First-principles data

- PbMn [P2$_1$3, No. 198]: HISS atomic volume 24.3 Å3/atom
- CaFeO4 [I-4], on the lattice of CaRuO4: r2SCAN+rVV10 maximum atom-resolved spin moment 1.325 μB
- ZnAgPd [I4mm, No. 107]: DFT-PBEsol density of electronic states g(E) within roughly 0.2 eV on either side of the Fermi level 0.269 states/eV per atom, average v$_F$ 9.328 10⁵ m/s, G$_{VRH}$ 36.60 GPa, modulus of elasticity (Hill average) 101.0 GPa, second-order elastic constant C$_{11}$ 187.9 GPa, second-order elastic constant C$_{12}$ 102.1 GPa
- W$_3$Ta$_2$Mo [P2/m, No. 10]: r2SCAN+SOC atomic volume 16.4 Å3/atom
- La$_2$TeSeCl$_2$ [Pmm2, No. 25]: rVV10 frequency of the highest optical mode at Γ in the computed cell 207.5 cm^-1
- Co$_3$Mo [I4/mmm, No. 139]: DFT-r2SCAN (remark: doubtful) atomic volume 11.5 Å3/atom [expt.: Co3Mo (P63/mmc): volume 11.69 Å³/atom (diffraction)]
- ZnHg$_2$SSe$_2$ [Imm2, No. 44]: MACE-MPA-0 (machine-learned potential) G$_{VRH}$ 15.78 GPa, modulus of elasticity (Hill average) 42.40 GPa, Poisson's ratio from the Hill-averaged bulk and shear moduli 0.344, isotropic aggregate V$_P$ 3.135 km/s, transverse elastic wave velocity in the polycrystal 1.530 km/s, Debye temperature derived from elastic moduli 170.7 K
- Mg3Sc4Ru [P4/mmm]: DFT-PBEsol lowest zone-center optical phonon frequency (negative if imaginary) 68.96 cm^-1, phonon resistivity ρ$_{ph}$ perpendicular to c at T = 300 K 28.64 micro-ohm cm, 300 K lattice-scattering resistivity along c 48.13 micro-ohm cm, EPC constant λ 0.260, 300 K electron mean free path 6.194 nm
- Cu$_2$PdNi$_5$ [I4/mmm, No. 139]: HSE12s density of electronic states g(E) within roughly 0.2 eV on either side of the Fermi level 0.283 states/eV per atom, spin polarisation near the Fermi level -18.78 %, maximum atom-resolved spin moment 1.624 μB
- Pt$_2$TiLaGe$_2$ [P$\bar{3}$m1, No. 164], with the lattice vectors of LaScPt$_2$Ge$_2$: PBEsol+DMFT largest local d moment surviving at long times in the paramagnet 0.308 μB, highest instantaneous on-site magnetic moment of the d electrons 1.603 μB, quasiparticle mass enhancement factor m*/m$_b$ 1.165
- marcasite FeTe2 [Pnnm], at 3 GPa: DFT-PBEsol density of electronic states g(E) within roughly 0.2 eV on either side of the Fermi level 0.119 states/eV per atom, G$_{VRH}$ 86.59 GPa, modulus of elasticity (Hill average) 211.2 GPa, Poisson's ratio from the Hill-averaged bulk and shear moduli 0.220, isotropic aggregate V$_P$ 5.272 km/s, transverse elastic wave velocity in the polycrystal 3.160 km/s
- Fe$_2$Mn [Cmcm, No. 63], under biaxial strain of -1.2% in the (100) plane: DFT-HSE06 density of electronic states g(E) within roughly 0.2 eV on either side of the Fermi level 0.719 states/eV per atom, strain energy per atom 6.402 meV/atom, mean biaxial stress (tension positive) -8.596 GPa
- NaYO2 [P63/mmc], +1% uniaxial strain along [11-20]: DFT-r2SCAN strain energy per atom 0.899 meV/atom, axial stress under uniaxial loading (tensile positive) 2.042 GPa
- HfSi$_2$GeO$_8$ [Cmmm, No. 65]: optB88-vdW theoretical min. direct gap 3.175 eV
- HgCd5S3Se3 [P3m1]: WC effective mass of electrons 0.06 m_0
- Cd$_4$SbAsBr$_2$ [I$\bar{4}$, No. 82]: DFT-PBEsol theoretical bandgap 0.42 eV
- CsSrTlI6 [P312]: DFT-PBEsol (remark: doubtful) hole eff. mass (directional harmonic avg.) 1.879 m_0
- β-cobalt monoaluminide, +2.4% [110]/[001] shear strain: DFT-r2SCAN average nearest-neighbour interatomic distance 2.417 Å, d$_{min}$(Al–first shell) 2.417 Å, maximum first-shell bond length around aluminum 2.473 Å
- ScPtZn [P-62m]: DFT-HSE06 atomic volume 17.5 Å3/atom
- rock-salt lead(II) telluride [Fm$\bar{3}$m, No. 225], under uniaxial strain of +2.25% in the [110] direction, other dimensions fixed: DFT-HSE06 theoretical min. direct gap 1.226 eV [expt.: unstrained PbTe (rocksalt, Fm-3m): smallest direct gap 0.32 eV (300 K)]
- Mn$_3$MgSe$_3$Te [P3m1, No. 156]: MACE-MPA-0 (machine-learned potential) (remark: not the ground state) lowest zone-center optical phonon frequency (negative if imaginary) 31.45 cm^-1
- yttrium oxyselenide (Y$_2$O$_2$Se) [P$\bar{3}$m1, No. 164]: vdW-DF3-opt2 theoretical bandgap 2.08 eV
- beta-tungsten monoboride [Cmcm, No. 63], uniaxially strained by -1.2% along [010]: DFT-HSE06 (remark: without LO-TO splitting) top zone-centre optical mode 662 cm^-1
- IrHfLiSi [F$\bar{4}$3m, No. 216]: DFT-PBEsol lowest zone-center optical phonon frequency (negative if imaginary) 174.9 cm^-1, average high-frequency dielectric constant 15.68, n$_∞$ (orientational average) 3.959, birefringence Δn (n$_e$ − n$_o$) 0.000